Simulation summary

formula, symmetry, case, method, remark, result, measured
Zr3ZnO, No. 63, -, HSE03, -, calculated electronic band gap 0.0 eV, -
CrB-type NbB, Cmcm, "(100) surface, 6.6 Å film", r2SCAN, -, work function Φ 4.1 eV, NbB (Cmcm): work function = 3.61 eV (298 K)
Ga3SiCN3, No. 6, -, PET-OMat-S (machine-learned potential), -, Debye temperature from elastic constants 715.5 K, -
Mo2NiAl9, No. 1, "neutral aluminum vacancy (VAl) (site 1 of 5), 36 atoms per supercell, pure elements as reference", MS-B86bl, doubtful: it includes the strain energy of another functional's geometry, defect formation energy 1.5 eV, -
La4Ag3Au, No. 6, -, SevenNet-l3i5 (machine-learned potential), -, E_form -0.4 eV/atom, -
Co8Cu, No. 139, "neutral cobalt vacancy (VCo) (next to 11 Co and 1 Cu), cell size N_atoms = 27", PBEsol, -, N(E) within ~0.4 eV of EF 1.076 states/eV per atom; near-EF spin polarization -60.89 %; total magnetic moment per cell 36.73 Bohr magnetons; largest local magnetic moment (spin contribution) 1.709 Bohr magnetons, -
Cs3GaAs2, No. 15, -, PBEsol, -, volume per atom 43 Å³/atom, Cs3GaAs2 (P21/c): volume = 40.30 Å³/atom (diffraction)
Ti2Nb5Mo, I4/mmm, "(100) surface, 6.8 Å film", SOGGA, -, N(E) within ~0.2 eV of EF 1.363 states/eV per atom, -
Zr5C4 (10-11) surface, No. 166, t_film = 8.6 Å, HSE06, -, work function Φ 3.3 eV, -
In5Al3As8, Pm, "neutral In vacancy (site 1 of 5), 32-atom cell, from the pure elements", r2SCAN, doubtful: it includes the strain energy of another functional's geometry, defect formation energy 3.7 eV, -
Ta3Au2 (001) surface, No. 139, t_film = 7.6 Å, WC, doubtful: it includes the strain energy of another functional's geometry, γ_surf 2.1 J/m2, -
Na2ZnO2, No. 14, "neutral sodium vacancy (VNa) (site 2 of 2), cell size N_atoms = 40", r2SCAN, -, calculated widest DOS gap near the Fermi level EF 2.131 eV; calculated electronic gap between occupied and empty levels 0.000 eV, -
Ta2CSeS, No. 10, -, r2SCAN, doubtful: it includes the strain energy of another functional's geometry, E_form -1.0 eV/atom, -
TiTa2W8, -, "(001)-cut slab, ~14 Å thick, indexed on the ordered crystal's axes", PBEsol, -, lattice constant a 3.161 angstrom; cell parameter along the b axis 16.17 angstrom; average nearest-neighbor distance ⟨dNN⟩ 2.676 angstrom; thickness between the outermost atoms 12.57 angstrom, -
TiTa2Mo5, No. 139, "neutral tantalum vacancy (VTa), 32 atoms per supercell, pure elements as reference", r2SCAN, -, defect formation energy 4.5 eV, -
NbRh2Al, -, "(110) film, about 8 Å thick, with Cd for the outermost Al", PBEsol, -, average nearest-neighbor distance ⟨dNN⟩ 2.607 angstrom; thickness between the outermost atoms 7.245 angstrom; distance from a substituted site to the nearest host atom in the film 2.761 angstrom, -
P2Se, No. 11, "silicon replacing phosphorus (SiP) (next to 3 P), 1/16 substitution", rVV10, -, substitution energy 0.5 eV, -
Y4CNO2, No. 139, "neutral yttrium vacancy (VY) (next to 1 C, 1 N and 4 O), 32 atoms per supercell, pure elements as reference", MS0, doubtful: it includes the strain energy of another functional's geometry, defect formation energy 1.9 eV, -
Ag4CdGe2S7, No. 9, "lead replacing germanium (PbGe) (site 2 of 2), 1/4 substitution", PBEsol, -, substitution energy 1.0 eV, -
RhAsTe, -, "(001)-cut slab, film thickness ~12 Å", LDA, -, E_vac − E_VBM 5.0 eV, -
AgMn2AsTe4, No. 121, -, AM05, not the ground state, calculated electronic band gap 0.0 eV, -
SrPd2In, No. 166, "neutral palladium vacancy (VPd), cell size N_atoms = 32", HSE06, -, N(E) within ~0.4 eV of EF 0.412 states/eV per atom, -
LiLaGe2, No. 62, "aluminum replacing germanium (AlGe) (4-fold site), 1/16 substitution", HISS, -, N(E) within ~0.4 eV of EF 0.208 states/eV per atom, -
ZrCuSn (11-20) surface, No. 187, t_film = 8.8 Å, vdW-DF2, -, N(E) within ~0.2 eV of EF 0.631 states/eV per atom, -
VRh6Ga, No. 123, "ruthenium replacing rhodium (Ru_Rh) (next to 8 Rh and 4 V), 1/24 substitution", PBEsol, -, substitution energy 0.4 eV, -
HfTiGe4 (010) surface, No. 38, t_film = 3.7 Å, PBEsol, -, average nearest-neighbor distance ⟨dNN⟩ 2.563 angstrom; height difference between the highest and lowest nuclei in the film 3.711 angstrom; minimum atomic pair distance r_min 2.540 angstrom, -
ScPdCu (100) surface, No. 63, t_film = 4.2 Å, HSE06, -, N(E) within ~0.2 eV of EF 0.514 states/eV per atom, -
Sr4PSbI2, No. 10, -, r²SCANh, -, calculated widest DOS gap near the Fermi level EF 1.871 eV; calculated electronic gap between occupied and empty levels 1.871 eV, -
Y5Rh2Pt, No. 69, "neutral yttrium vacancy (VY) (4-fold site), 32 atoms per supercell, pure elements as reference", PET-MAD-S 1.6 (machine-learned potential), doubtful: it relaxed to a cell whose proportions differ from the given one's by over 8%, defect formation energy 1.3 eV, -
VNbO4, Pmma, "Ta substituting for Nb, 1 in 4", HSE06, -, calculated electronic gap between occupied and empty levels 1.239 eV; total magnetic moment per cell 8 Bohr magnetons; largest local magnetic moment (spin contribution) 1.789 Bohr magnetons, -
TaTi4C5, No. 87, "neutral carbon vacancy (VC) (next to 1 Ta and 5 Ti), cell size N_atoms = 30", PBEsol, -, N(E) within ~0.4 eV of EF 0.222 states/eV per atom, -
NaLiTe (010) surface, No. 62, t_film = 4.6 Å, HSE06, -, calculated Eg^dir 2.749 eV, -